r²SCANh predicts that YMoO3 (space group Pnma) has a max. atomic moment of 1.56 μ_B, a μ_0M_s of 0.00 T and a ferromagnetic stabilization energy relative to the lowest competing magnetic order of -125 meV per magnetic atom.

r²SCAN predicts that Ta₁₈N₁₇ (space group P6̄m2) (remark: the magnetic order is undecided) has a max. atomic moment of 0.05 μ_B, a μ_0M_s of 0.02 T and a magnitude of the spin polarisation P at the Fermi energy of 65 %.

r²SCAN predicts that SrRuO₃ (space group P321) has a max. atomic moment of 0.69 μ_B, a μ_0M_s of 0.00 T and a ferromagnetic stabilization energy relative to the lowest competing magnetic order of -22 meV per magnetic atom. Experiment gives SrRuO3 (Pnma) an ordered moment of 1.4 μB (for Ru, neutron powder diffraction). Experiment gives SrRuO3 (orthorhombic, Pnma) a saturation magnetisation of 0.25 T (0 K).

r²SCAN predicts that Sc₂CoSi₂ (space group C2/m) (remark: the magnetic order is undecided) has a max. atomic moment of 0.67 μ_B, a μ_0M_s of 0.02 T, a magnitude of the spin polarisation P at the Fermi energy of 30 % and a ferromagnetic stabilization energy relative to the lowest competing magnetic order of 0.0 meV per magnetic atom.

r²SCAN gives MgAlVO₄ (space group P4₁22) (remark: the magnetic order is undecided) a max. atomic moment of 1.52 μ_B, a μ_0M_s of 0.00 T and a ferromagnetic stabilization energy relative to the lowest competing magnetic order of -1 meV per magnetic atom.

r²SCAN predicts that TaMnCo2 (space group Fm-3m) has a max. atomic moment of 3.56 μ_B, a μ_0M_s of 1.33 T, a magnitude of the spin polarisation P at the Fermi energy of 81 % and a ferromagnetic stabilization energy relative to the lowest competing magnetic order of 115 meV per magnetic atom.

r²SCAN gives Ni₄Cu₂₀Be₂₂PbSn (space group P4mm) (remark: the magnetic order is undecided) a max. atomic moment of 0.09 μ_B, a μ_0M_s of 0.00 T, a magnitude of the spin polarisation P at the Fermi energy of 0.00 % and a ferromagnetic stabilization energy relative to the lowest competing magnetic order of 0.0 meV per magnetic atom.

r²SCAN predicts that Rb₃Cr₇O₁₂ (space group C2/m) has a max. atomic moment of 2.42 μ_B, a μ_0M_s of 0.00 T and a ferromagnetic stabilization energy relative to the lowest competing magnetic order of -81 meV per magnetic atom.

r²SCAN gives Mg₁₁V₁₀O₂₁ (space group P3̄m1) a max. atomic moment of 2.13 μ_B, a μ_0M_s of 0.00 T and a ferromagnetic stabilization energy relative to the lowest competing magnetic order of -320 meV per magnetic atom.

r²SCAN predicts that Mn₃Pd₆Pb (space group P4/mmm) has a max. atomic moment of 4.15 μ_B, a μ_0M_s of 0.01 T, a magnitude of the spin polarisation P at the Fermi energy of 36 % and a ferromagnetic stabilization energy relative to the lowest competing magnetic order of -170 meV per magnetic atom.

r²SCAN gives RbRu2O6 (space group P-31m) (remark: the magnetic order is undecided) a max. atomic moment of 0.98 μ_B, a μ_0M_s of 0.00 T and a magnitude of the spin polarisation P at the Fermi energy of 0.00 %.

r²SCAN predicts that Sc₂As (space group P4/nmm) (remark: the magnetic order is undecided) has a max. atomic moment of 0.27 μ_B, a μ_0M_s of 0.06 T, a magnitude of the spin polarisation P at the Fermi energy of 13 % and a ferromagnetic stabilization energy relative to the lowest competing magnetic order of 0.9 meV per magnetic atom.

r²SCAN+U predicts that Mg₃₂V₇MoO₄₀ (space group P4/m) (remark: the magnetic order is undecided) has a max. atomic moment of 2.21 μ_B, a μ_0M_s of 0.02 T and a ferromagnetic stabilization energy relative to the lowest competing magnetic order of -37 meV per magnetic atom.

r²SCAN predicts that Ta₁₃O₃₃ (space group C2) has a max. atomic moment of 0.73 μ_B, a μ_0M_s of 0.00 T and a ferromagnetic stabilization energy relative to the lowest competing magnetic order of -4 meV per magnetic atom.

r²SCAN gives Sr₄La₂Co₂TiO₁₁ (space group Immm) a max. atomic moment of 2.26 μ_B, a μ_0M_s of 0.00 T and a ferromagnetic stabilization energy relative to the lowest competing magnetic order of -57 meV per magnetic atom.

PBE0 gives LiBa₇Ca₈(O₂)₁₆ (space group P1) (remark: the magnetic order is undecided) a max. atomic moment of 0.30 μ_B.

r²SCAN predicts that YNi₃ (space group I4̄2d) has a max. atomic moment of 0.64 μ_B, a μ_0M_s of 0.14 T, a magnitude of the spin polarisation P at the Fermi energy of 45 % and a ferromagnetic stabilization energy relative to the lowest competing magnetic order of 72 meV per magnetic atom. In experiments on YNi3 (R-3m), the ordered moment is 0.065 μB (for Ni, neutron diffraction) and the saturation moment per atom is 0.04 μB.

r²SCAN gives Sr₃IrO₆ (space group P3̄1c) a max. atomic moment of 1.20 μ_B, a μ_0M_s of 0.00 T and a ferromagnetic stabilization energy relative to the lowest competing magnetic order of -13 meV per magnetic atom.

r²SCAN+U gives Ba₂CmMoO₆ (space group P1̄) a max. atomic moment of 6.28 μ_B, a μ_0M_s of 0.00 T and a ferromagnetic stabilization energy relative to the lowest competing magnetic order of -14 meV per magnetic atom.

r²SCAN gives TaMoO₄ (space group Cmmm) a max. atomic moment of 1.57 μ_B, a μ_0M_s of 0.00 T and a ferromagnetic stabilization energy relative to the lowest competing magnetic order of -146 meV per magnetic atom.

r²SCAN gives NaPuO₃ (space group Pnma) a max. atomic moment of 2.75 μ_B, a μ_0M_s of 0.51 T and a ferromagnetic stabilization energy relative to the lowest competing magnetic order of 13 meV per magnetic atom.

r²SCAN+U predicts that MoP₂O₆ (space group C2/c) (remark: the magnetic order is undecided) has a max. atomic moment of 2.19 μ_B, a μ_0M_s of 0.27 T and a ferromagnetic stabilization energy relative to the lowest competing magnetic order of -1 meV per magnetic atom.

r²SCAN gives Y2FeTiO6 (space group P21/c) a max. atomic moment of 3.37 μ_B, a μ_0M_s of 0.00 T and a ferromagnetic stabilization energy relative to the lowest competing magnetic order of -7 meV per magnetic atom.

r²SCAN gives Na₂NbSi₄O₁₁ (space group I4/m) (remark: the magnetic order is undecided) a max. atomic moment of 0.46 μ_B, a μ_0M_s of 0.00 T and a ferromagnetic stabilization energy relative to the lowest competing magnetic order of 0.0 meV per magnetic atom.

r²SCAN predicts that Zr4Fe7Si (space group R-3m) (remark: the magnetic order is undecided) has a max. atomic moment of 2.51 μ_B, a μ_0M_s of 0.76 T, a magnitude of the spin polarisation P at the Fermi energy of 13 % and a ferromagnetic stabilization energy relative to the lowest competing magnetic order of 3 meV per magnetic atom.

r²SCAN predicts that FeSn(BO3)2 (space group R-3) has a max. atomic moment of 3.47 μ_B and a μ_0M_s of 0.00 T.

r²SCAN gives Ni₅Pt₄ (space group I4/mmm) a max. atomic moment of 1.01 μ_B, a μ_0M_s of 0.59 T, a magnitude of the spin polarisation P at the Fermi energy of 75 % and a ferromagnetic stabilization energy relative to the lowest competing magnetic order of 14 meV per magnetic atom.

r²SCAN gives Be₈Hf₉N₁₈ (space group Cm) (remark: the magnetic order is undecided) a max. atomic moment of 0.20 μ_B, a μ_0M_s of 0.00 T and a magnitude of the spin polarisation P at the Fermi energy of 0.00 %.

r²SCAN+U gives KMo₂(PO₄)₃ (space group C2) a max. atomic moment of 1.11 μ_B, a μ_0M_s of 0.00 T and a ferromagnetic stabilization energy relative to the lowest competing magnetic order of -3 meV per magnetic atom.

r²SCAN gives Zr₃₆TiAl₁₇C₁₈ (space group P6̄m2) a max. atomic moment of 1.29 μ_B, a μ_0M_s of 0.02 T, a magnitude of the spin polarisation P at the Fermi energy of 1 % and a ferromagnetic stabilization energy relative to the lowest competing magnetic order of 17 meV per magnetic atom.

r²SCAN gives KSbO3-type La₃Ir₃O₁₁ (remark: the magnetic order is undecided) a max. atomic moment of 0.48 μ_B, a μ_0M_s of 0.00 T, a magnitude of the spin polarisation P at the Fermi energy of 0.00 % and a ferromagnetic stabilization energy relative to the lowest competing magnetic order of -29 meV per magnetic atom.

r²SCAN gives Ti₄Au₂AlN₂ (space group P6₃/mmc) (remark: the magnetic order is undecided) a max. atomic moment of 0.11 μ_B, a μ_0M_s of 0.05 T, a magnitude of the spin polarisation P at the Fermi energy of 1 % and a ferromagnetic stabilization energy relative to the lowest competing magnetic order of 2 meV per magnetic atom.